Simulation summary

PET-OMAD-S (machine-learned potential) predicts that wurtzite ZnTe has a V/N of 28.0 Å³/atom. As measured, it has a volume of 27.59 Å³/atom (diffraction).
PET-OMat-S (machine-learned potential) gives Fe₃C (#62) ((001) biaxial strain, ε = -1.6%) a V/N of 9.2 Å³/atom. When unstrained Fe3C (Pnma) is measured, the volume is 9.68 Å³/atom (160 K, diffraction).
DFT (LDA) predicts that GaBP2 (P-4m2) has a V/N of 15.4 Å³/atom.
DFT-PBEsol gives InGaMgO₄ (#160) a V/N of 11.7 Å³/atom.
LAK predicts that cubic BaPbO₃ has a V/N of 16.5 Å³/atom. Measurements on BaPbO3 (C2/m) find a volume of 15.47 Å³/atom (diffraction).
SevenNet-l3i5 (machine-learned potential) gives Mg₂PBr (#156) ((0001) biaxial strain, ε = -1.2%) a V/N of 22.7 Å³/atom.
PET-OMAD-S (machine-learned potential) predicts that Na₂ScBiSb (#129) (at 1.5 GPa) has a V/N of 28.2 Å³/atom.
rigid-ion Morse (force field) gives BaSiO₃ (#38) a V/N of 13.4 Å³/atom.